compound; space group; case; theory; remark; result; observed
CsICl6; R-3m; (11-20) surface, 10.0 Å film; mBEEF; -; electron affinity 5.1 eV; -
KGa; Pnma, No. 62; neutral He_i center, 32-atom cell, Ga-rich; GGA-PBEsol; -; E_f 0.3 eV; -
CrSbSe3; Pnma, No. 62; Hg_Sb center, 1 in 8; r2SCAN+rVV10; -; "calculated largest eigenvalue gap in the neighborhood of the Fermi level 0.750 eV; calculated HOMO-LUMO gap 0.000 eV"; undoped CrSbSe3 (Pnma): band gap 0.7 eV (polycrystal, resistivity against temperature)
LiMgFeO3; C2, No. 5; Mn_Fe center, 1 in 8; r²SCAN; -; "a 5.054 Å; b lattice parameter 8.913 Å; c 2.951 Å; doped-site bond distance d_avg, averaged over the 6 nearest neighbours 2.017 Å; lattice volume change on a per-atom basis -0.006 %"; -
Cr3Si-type Nb3Al; -; Pt_Al center, 6.25% Pt; r²SCAN; -; "a 5.182 Å; doped-site bond distance d_avg, averaged over the 12 nearest neighbours 2.900 Å; lattice volume change on a per-atom basis -0.141 %"; -
MgCdSSe; Cm, No. 8; neutral V_Mg center (next to 1 S and 3 Se), 36-atom cell, from the pure elements; r²SCAN; -; E_f 5.7 eV; -
Na4LiI5; Immm; (100) surface, 4.4 Å film; HSE; -; calculated direct band gap 4.530 eV; -
Zr3VTe8; R-3m, No. 166; 2D sheet, 1 layer; HISS; -; calculated VBM–CBM gap 0.0 eV; -
TiTa5Al2C4; P-3m1, No. 164; neutral V_C center (next to 3 Ta and 3 Ti), 48-atom cell; r²SCAN; -; "mean outward displacement of first-shell atoms from the defect site 0.055 Å; max. displacement of host atoms 0.083 Å"; -
MgSnZn2O4; Cm, No. 8; -; HSE; -; "calculated largest eigenvalue gap in the neighborhood of the Fermi level 2.215 eV; calculated HOMO-LUMO gap 2.215 eV"; -
VZnGa2; -; film, in (100) orientation,, about 9 Å thick, with Mo for the outermost V; HSE; -; magnetization M 0.3 μB/atom; -
Cs5AuO2Te; P4/mmm; -; GGA-PBEsol; doubtful; directionally averaged hole effective mass (harmonic mean) 1.666 m_0; -
BaMgS2 (100); Pnma, No. 62; 14.3 Å film; r2SCAN+SOC; -; calculated VBM–CBM gap 1.5 eV; -
CaMn2NP (100); Cmcm, No. 63; 3.6 Å film; r²SCAN; -; "density of states within about 0.2 eV of the Fermi energy 0.414 states/eV per atom; spin polarization near the Fermi level 38.26 %; maximum atom-resolved spin moment 3.363 μ_B"; -
SrGa5 (11-20); P6/mmm, No. 191; 6.8 Å film; GGA-PBEsol; -; density of states within about 0.2 eV of the Fermi energy 0.335 states/eV per atom; -
Mg2AuIn; P4/mmm, No. 123; Ca_Mg center, 1 in 16; optB88-vdW; doubtful: it includes the strain energy of another functional's geometry; energy of substitution -0.7 eV; -
Sc3Ni7B2; C2/m, No. 12; neutral N_i center, 36-atom cell, from the pure elements; HSE; doubtful: it includes the strain energy of another functional's geometry; E_f -0.3 eV; -
WMo2Ru3; P-6m2, No. 187; neutral V_Mo center, 54-atom cell, from the pure elements; vdW-DF2; doubtful: it includes the strain energy of another functional's geometry; E_f 0.9 eV; -
Ce2Pd2Cd; P4/mbm; (100) surface, 3.8 Å film; GGA-PBEsol; -; magnetization M 0.5 μB/atom; -
brownmillerite-type Ca2Al2O5; -; Cd_Al center (4-fold site), 1 in 8; GGA-PBEsol; doubtful: the moment doesn't fit the electron count, so bands are partly filled on this k-mesh; "total spin magnetic moment of the cell 0.778 μ_B; maximum atom-resolved spin moment 0.113 μ_B"; -
RbKSe5; Cm, No. 8; -; r2SCAN+D3(BJ); -; electron effective mass 0.49 m_0; -
TaNb2VN4 (11-20); P3m1, No. 156; 4.3 Å film; PBEsol+DMFT; -; "max. long-lived d moment (PM state) 0.412 μ_B; instantaneous d-shell moment (maximum over sites) 1.811 μ_B; mass enhancement m*/m 1.224"; -
CrRh3; Pm-3m, No. 221; Fe_Cr center, 1 in 8; PET-OMat-S (machine-learned potential); -; energy of substitution 0.4 eV; -
Sr2Pd3AuSnGe3; Cm, No. 8; -; PET-OMAD-S (machine-learned potential); -; "transverse elastic wave velocity in the polycrystal 1.753 km/s; Debye temperature Θ_D from the average sound velocity 214.7 K"; -